Calculations on Pb4Bi2O in I4/mmm with DFT (r2SCAN) yield a density of 10.17 g/cm³, a mean distance to the nearest neighbour of 2.776 Å, a lattice constant a of 4.963 Å, a lattice constant c of 16.74 Å and a mean distance from the Pb site to its first shell of neighbours of 2.557 Å. With DFT (r2SCAN), we obtain for Pd7Zn in I4/mmm, #139 a density of 11.44 g/cm³, a mean distance to the nearest neighbour of 2.725 Å, a lattice constant a of 3.879 Å, a lattice constant c of 15.63 Å and a mean distance from the Zn site to its 12 nearest neighbours of 2.727 Å. Calculations on ordered KMgP0.5As0.5 in P4mm, #99 with DFT (r2SCAN) yield a density of 2.498 g/cm³, a mean distance to the nearest neighbour of 2.915 Å, a lattice constant a of 4.493 Å, a lattice constant c of 7.666 Å and a mean distance from the K site to its 13 nearest neighbours of 3.601 Å. Calculations on Na3TeH in Pm-3m with DFT (r2SCAN) yield a density of 3.141 g/cm³, a mean distance to the nearest neighbour of 2.550 Å, a lattice constant a of 4.709 Å and a mean distance from the Na site to its 2 nearest neighbours of 2.355 Å. Experiment gives it a = 4.763 Å (cubic antiperovskite, 300 K, synchrotron powder XRD).